We ran OFR2 on Ta4Cr [I4/m, #87] and found that its density of states within about 0.2 eV of the Fermi level is 1.106 states/eV per atom.
We ran r2SCAN+rVV10 on ordered Ga0.8Al0.2P0.8As0.2 [I-4m2, #119] and found that its hole mass (harmonic mean over directions) is 0.253 m_e.
We ran PET-OMAD-S (machine-learned potential) on BaPb3Se4 [Cmmm] and found that its bulk modulus is 44 GPa.
When Rh2PtNiAl4 [R-3m, #166] is calculated with r2SCAN+SOC, the density of states within about 0.2 eV of the Fermi level is 0.562 states/eV per atom.
When HfSnS2Se2 [Pm, #6] is calculated with rev-vdW-DF2, the energy of formation is -0.9 eV per atom.
When ScTiSi [P4/nmm] is calculated with r²SCAN, the resistivity at 300 K is 44 μΩ cm.
We ran HLE17 on ordered In0.6Ga0.4P0.6As0.4 [R3m, #160] (remark: doubtful: the gap is so narrow that the bands may be inverted) and found that its hole mass (harmonic mean over directions) is 0.121 m_e.
When HfZrCoNi [Amm2, #38] (+2% biaxial strain in the (001) plane, other dimensions held) is calculated with r2SCAN+rVV10, the computed band gap is 0.0 eV.
We ran HSE on Sr2Cu [I4/mmm, #139] (remark: doubtful) and found that its density of states within about 0.2 eV of the Fermi level is 0.813 states/eV per atom and its mean Fermi velocity is 4.609 10⁵ m/s.
When WRuPtNi [I-4m2, #119] is calculated with GGA-PBEsol, the elastic constant C13 is 246.4 GPa, the elastic constant C33 is 465.7 GPa, the elastic constant C44 is 170.2 GPa, the Drude plasma energy (mean over directions) is 4.655 eV, the Drude plasma energy (in the basal plane) is 4.464 eV and the Drude plasma energy (along c) is 5.014 eV.
When SnCSi [Imm2, #44] (+1.2% biaxial strain in the (001) plane) is calculated with TM, the density of states within about 0.2 eV of the Fermi level is 0.188 states/eV per atom.
When TiCu3 [P4/mmm] is calculated with GGA-PBEsol, the volume is 13 Å³ per atom.
When BeB2C2 [Pnnm, #58] is calculated with HSE, the density is 2.441 g/cm³, the mean distance to the nearest neighbour is 1.648 Å, the lattice constant a is 4.607 Å, the lattice constant b is 6.033 Å, the lattice constant c is 2.675 Å and the mean distance from the Be site to its 12 nearest neighbours is 2.156 Å.
We ran GAM on Pb4SnS4Se [R-3m, #166] (remark: doubtful) and found that its hole mass (harmonic mean over directions) is 0.188 m_e.
We ran PBEsol+DMFT on ordered Zr0.5Ti0.5Au4 [P4/m, #83] and found that its largest lasting moment of a d shell in the paramagnet is 0.381 μB, its largest instantaneous moment of a d shell is 1.685 μB and its mass enhancement of the quasiparticles is 1.223.
We ran r²SCAN on ordered Al1.25Ga0.75O3 [P1, #1] and found that its static permittivity is 14.
When Co7Al [Fm-3m, #225] (+1.5% uniaxial strain along [001]) is calculated with HSE, the net moment is 1.4 μB per atom.
When TiTa4 [R-3m, #166] (-2.4% biaxial strain in the (0001) plane) is calculated with mBEEF, the density of states within about 0.2 eV of the Fermi level is 1.505 states/eV per atom, the energy relative to the unstrained cell is 17.26 meV/atom and the mean in-plane stress, positive in tension is -6.211 GPa.
We ran HSE on MnGe2I6 [C2/m] and found that its largest spin moment on one atom is 4.538 μB.
When Ba4CdTe5 [I4/mmm] is calculated with r²SCAN, the lowest optical phonon at the zone centre (negative if imaginary) is -84.31 cm⁻¹.
We ran r²SCAN on ordered Mg0.5Cd0.5S [Pm, #6] and found that its highest zone-centre vibration of the computed cell is 401.6 cm⁻¹.
When Sc2CSb [P6_3/mmc, #194] is calculated with AM05, the volume is 18 Å³ per atom.
We ran r²SCAN on 15R-SiC [R3m, #160] (at 20 GPa) and found that its volume is 10 Å³ per atom. Measurements on SiC (P3m1) at ambient pressure find a volume of 10.33 Å³/atom (diffraction).
When LiMgPtSb [F-43m, #216] is calculated with HSE, the density of states within about 0.2 eV of the Fermi level is 0.090 states/eV per atom.